Computed values

LuNi2Ge2 [I4/mmm] / SCAN (remark: doubtful: it includes the strain energy of another functional's geometry) / heat of formation -0.71 eV per atom
3C-SiC [F-43m], +3% uniaxial strain along [111] / PBEsol / volume per atom 10.6 Å3/atom; vs measured: unstrained SiC (F-43m): volume = 10.35 Å³/atom (diffraction)